Calculations on LuS (P63/mmc) with r2SCAN yield a mean atomic volume of 19.7 Å³ per atom. In experiments on LuS (Fm-3m), the volume is 19.12 Å³/atom (diffraction).